Within DFT (PBE), rhombohedral HgZnSTe (R3m) (at p = 8 GPa) is found to have a cell parameter a of 4.127 Å, a unit-cell parameter c of 20.10 Å, a density of 7.152 g/cm^3, a mean distance to the closest neighbouring atom of 2.397 Å, a shortest bond length from Te to its first coordination sphere of 2.542 Å and a maximum distance from Te to its first-shell neighbors of 2.720 Å.

hexagonal Ti9Nb (P-6m2) (at p = 10 GPa) was studied in r2SCAN meta-GGA, where its cell parameter a equals 2.856 Å, its unit-cell parameter c equals 22.94 Å, its density equals 5.365 g/cm^3, its mean distance to the closest neighbouring atom equals 2.801 Å, its shortest bond length from Nb to its first coordination sphere equals 2.856 Å and its maximum distance from Nb to its first-shell neighbors equals 2.913 Å.

A two-dimensional (2D) nanosheet of chromium ditelluride (CrTe2) was studied in DFT (PBEsol), where its cell parameter a equals 3.633 Å, its mean distance to the closest neighbouring atom equals 2.671 Å and its thickness d from the bottommost to the topmost atom equals 3.308 Å.

Within DFT (PBEsol), rutile (titania) is found to have a cell parameter a of 4.591 Å, a unit-cell parameter c of 2.939 Å, a density of 4.281 g/cm^3 and a mean distance to the closest neighbouring atom of 1.942 Å. Experimentally, it has a = 4.584, c = 2.953 Å (rutile) and a density of 4.25 g/cm³ (rutile, from X-ray cell).

Within DFT (PBE), α-titanium is found to have a cell parameter a of 2.934 Å, a unit-cell parameter c of 4.641 Å, a density of 4.595 g/cm^3, a mean distance to the closest neighbouring atom of 2.873 Å, a shortest bond length from Ti to its first coordination sphere of 2.873 Å and a maximum distance from Ti to its first-shell neighbors of 2.934 Å. In experiments on it, a = 2.95, c = 4.683 Å (α, hcp, commercially pure) and the density is 4.507 g/cm³ (hcp, 293 K).

trigonal lanthanum scandate (LaScO3) (P3m1) was studied in DFT (PBE), where its cell parameter a equals 3.706 Å, its unit-cell parameter c equals 5.943 Å, its density equals 5.447 g/cm^3 and its mean distance to the closest neighbouring atom equals 2.192 Å. Measurements on LaScO3 (perovskite, Pnma) find a density of 5.786 g/cm³ (from unit-cell volume).

WCrO4 (P-421m) (+1.5% biaxial strain in the (110) plane) was studied in DFT (PBEsol), where its cell parameter a equals 4.711 Å, its unit-cell parameter c equals 5.620 Å, its density equals 7.986 g/cm^3, its mean distance to the closest neighbouring atom equals 1.926 Å, its shortest bond length from O to its first coordination sphere equals 1.879 Å and its maximum distance from O to its first-shell neighbors equals 2.074 Å.

trigonal Al3P2As (P3m1) was studied in DFT-LDA, where its cell parameter a equals 3.888 Å, its unit-cell parameter c equals 9.522 Å, its density equals 2.902 g/cm^3 and its mean distance to the closest neighbouring atom equals 2.365 Å.

tetragonal SrAuMnAs2 (I-4m2) was studied in DFT (PBEsol), where its cell parameter a equals 4.150 Å, its unit-cell parameter c equals 12.15 Å, its density equals 7.766 g/cm^3, its mean distance to the closest neighbouring atom equals 2.724 Å, its shortest bond length from Mn to its first coordination sphere equals 2.581 Å and its maximum distance from Mn to its first-shell neighbors equals 2.581 Å.

ZrTaC2 (P-3m1) was studied in DFT (PBEsol), where its cell parameter a equals 3.218 Å, its unit-cell parameter c equals 15.78 Å, its density equals 10.43 g/cm^3 and its mean distance to the closest neighbouring atom equals 2.263 Å.

Within PBE+D3(BJ), Pt3S2Se4 (P-3m1) (+1.5% uniaxial strain along [11-20]) is found to have a cell parameter a of 3.707 Å, a unit-cell parameter c of 14.23 Å, a density of 9.375 g/cm^3, a mean distance to the closest neighbouring atom of 2.472 Å, a shortest bond length from Pt to its first coordination sphere of 2.432 Å and a maximum distance from Pt to its first-shell neighbors of 2.520 Å.

Within DFT (PBE), BaAl2Si2 (Pnma) is found to have a cell parameter a of 10.11 Å, a lattice parameter b of 4.258 Å, a unit-cell parameter c of 10.91 Å, a density of 3.500 g/cm^3, a mean distance to the closest neighbouring atom of 2.684 Å and a shortest bond length from Si to its first coordination sphere of 2.521 Å. As measured, it has a = 10.07, b = 4.234, c = 10.866 Å (298 K, diffraction, on the paper's own axes).

Within DFT (PBEsol), monoclinic Ti3Nb2Cr3N8 (Pm) is found to have a cell parameter a of 5.217 Å, a lattice parameter b of 2.989 Å, a unit-cell parameter c of 9.685 Å, a density of 6.682 g/cm^3, a mean distance to the closest neighbouring atom of 2.067 Å and a β (conventional cell) of 100.5 °.

Within DFT (PBEsol), KLiTa2O6 (C2) (+2% biaxial strain in the (010) plane) is found to have a cell parameter a of 5.374 Å, a lattice parameter b of 9.405 Å, a unit-cell parameter c of 5.592 Å, a density of 5.922 g/cm^3, a mean distance to the closest neighbouring atom of 2.056 Å and a shortest bond length from K to its first coordination sphere of 2.644 Å.

delta-titanium dihydride (at p = 1.5 GPa) was studied in DFT (PBE), where its cell parameter a equals 4.407 Å, its density equals 3.871 g/cm^3, its mean distance to the closest neighbouring atom equals 1.908 Å, its shortest bond length from Ti to its first coordination sphere equals 1.908 Å, its maximum distance from Ti to its first-shell neighbors equals 1.908 Å and its volumetric strain equals -1.041 %. Measurements on TiH2 (fcc, Fm-3m) at ambient pressure find a density of 3.75 g/cm³. Measurements on TiH2 (δ (fcc), Fm-3m) at ambient pressure find a = 4.424 Å (hydrogen-saturated, H/M = 2.0, XRD).

triclinic B4N2AsP (P1) (ε_[001] = +1%, uniaxial) was studied in DFT (PBEsol), where its cell parameter a equals 3.269 Å, its lattice parameter b equals 5.099 Å, its unit-cell parameter c equals 5.562 Å, its density equals 3.624 g/cm^3, its mean distance to the closest neighbouring atom equals 1.621 Å and its shortest bond length from P to its first coordination sphere equals 1.892 Å.

Within DFT (PBE), PbSnSSe (Pmm2) is found to have a cell parameter a of 4.248 Å, a lattice parameter b of 6.039 Å, a unit-cell parameter c of 4.405 Å, a density of 6.421 g/cm^3 and a mean distance to the closest neighbouring atom of 2.892 Å.

rhombohedral PbSi4C3Ge2 (R3m) was studied in r2SCAN+rVV10, where its cell parameter a equals 3.157 Å, its unit-cell parameter c equals 52.62 Å, its density equals 5.492 g/cm^3, its mean distance to the closest neighbouring atom equals 2.092 Å, its shortest bond length from Pb to its first coordination sphere equals 2.398 Å and its maximum distance from Pb to its first-shell neighbors equals 2.398 Å.

Within r2SCAN meta-GGA, hexagonal Ru9Rh (P-6m2) is found to have a cell parameter a of 2.707 Å, a unit-cell parameter c of 21.39 Å, a density of 12.39 g/cm^3, a mean distance to the closest neighbouring atom of 2.637 Å, a shortest bond length from Ru to its first coordination sphere of 2.618 Å and a maximum distance from Ru to its first-shell neighbors of 2.707 Å.

RbKLa2Te4 (C2/m) was studied in DFT (PBE), where its cell parameter a equals 16.99 Å, its lattice parameter b equals 4.736 Å, its unit-cell parameter c equals 8.201 Å, its density equals 4.653 g/cm^3, its mean distance to the closest neighbouring atom equals 3.349 Å and its β (conventional cell) equals 99.21 °.

orthorhombic Ti2Nb2CN3 (Pmmm) was studied in DFT (PBEsol), where its cell parameter a equals 3.056 Å, its lattice parameter b equals 4.312 Å, its unit-cell parameter c equals 6.137 Å, its density equals 6.891 g/cm^3, its mean distance to the closest neighbouring atom equals 2.148 Å and its shortest bond length from C to its first coordination sphere equals 2.135 Å.

Hf3ZrN2 (Amm2) (+2.4% uniaxial strain along [001]) was studied in DFT (PBEsol), where its cell parameter a equals 3.218 Å, its lattice parameter b equals 7.437 Å, its unit-cell parameter c equals 7.725 Å, its density equals 11.76 g/cm^3, its mean distance to the closest neighbouring atom equals 2.222 Å and its shortest bond length from Hf to its first coordination sphere equals 2.205 Å.

Within r2SCAN meta-GGA, monoclinic silicon dioxide (SiO2) (C2/c) (ε_[100] = -1.5%, uniaxial) is found to have a cell parameter a of 8.799 Å, a lattice parameter b of 4.881 Å, a unit-cell parameter c of 8.751 Å, a density of 2.299 g/cm^3, a mean distance to the closest neighbouring atom of 1.607 Å and a shortest bond length from O to its first coordination sphere of 1.602 Å. Experimentally, unstrained SiO2 (phase not stated) has a density of 2.65 g/cm³ (crystalline).

Ruddlesden-Popper Sr2ZrO4 (ε_[001] = -0.8%, uniaxial) was studied in DFT (PBEsol), where its cell parameter a equals 4.110 Å, its unit-cell parameter c equals 12.54 Å, its density equals 5.183 g/cm^3, its mean distance to the closest neighbouring atom equals 2.148 Å, its shortest bond length from Sr to its first coordination sphere equals 2.348 Å and its maximum distance from Sr to its first-shell neighbors equals 2.348 Å.

monoclinic Ga3As2Sb (Cm) (ε_[001] = -0.8%, uniaxial) was studied in DFT (PBE), where its cell parameter a equals 21.72 Å, its lattice parameter b equals 4.201 Å, its unit-cell parameter c equals 7.193 Å, its density equals 5.149 g/cm^3, its mean distance to the closest neighbouring atom equals 2.523 Å and its shortest bond length from Ga to its first coordination sphere equals 2.471 Å.

GaAlN2 (Cm) (-1% biaxial strain in the (100) plane) was studied in DFT (PBEsol), where its cell parameter a equals 11.62 Å, its lattice parameter b equals 3.115 Å, its unit-cell parameter c equals 7.383 Å, its density equals 4.805 g/cm^3, its mean distance to the closest neighbouring atom equals 1.897 Å and its shortest bond length from N to its first coordination sphere equals 1.876 Å.

Within DFT (PBE), tetragonal FeCo2Ni (P4mm) is found to have a cell parameter a of 2.504 Å, a unit-cell parameter c of 7.089 Å, a density of 8.683 g/cm^3 and a mean distance to the closest neighbouring atom of 2.475 Å.

Within DFT (PBE), Hf2Ta3WC6 (C2) (-1% uniaxial strain along [100]) is found to have a cell parameter a of 5.469 Å, a lattice parameter b of 9.596 Å, a unit-cell parameter c of 5.533 Å, a density of 14.02 g/cm^3, a mean distance to the closest neighbouring atom of 2.233 Å and a shortest bond length from C to its first coordination sphere of 2.222 Å.

Within DFT (PBEsol), rhombohedral Zr3CN (R-3) (-1% biaxial strain parallel to (0001)) is found to have a cell parameter a of 5.595 Å, a unit-cell parameter c of 15.91 Å, a density of 6.924 g/cm^3, a mean distance to the closest neighbouring atom of 2.258 Å, a shortest bond length from C to its first coordination sphere of 2.266 Å and a maximum distance from C to its first-shell neighbors of 2.306 Å.

Within DFT (PBE), hexagonal VW4N5 (P-6m2) is found to have a cell parameter a of 2.856 Å, a unit-cell parameter c of 14.24 Å, a density of 14.14 g/cm^3, a mean distance to the closest neighbouring atom of 2.165 Å, a shortest bond length from N to its first coordination sphere of 2.120 Å and a maximum distance from N to its first-shell neighbors of 2.232 Å.

orthorhombic Ca4Ni6O13 (Fmm2) was studied in PBE+U, where its cell parameter a equals 12.74 Å, its lattice parameter b equals 12.75 Å and its unit-cell parameter c equals 9.007 Å.

rhombohedral Ga2Al2PSb3 (R3m) was studied in DFT (PBEsol), where its cell parameter a equals 4.232 Å, its unit-cell parameter c equals 41.48 Å, its density equals 4.567 g/cm^3 and its mean distance to the closest neighbouring atom equals 2.546 Å.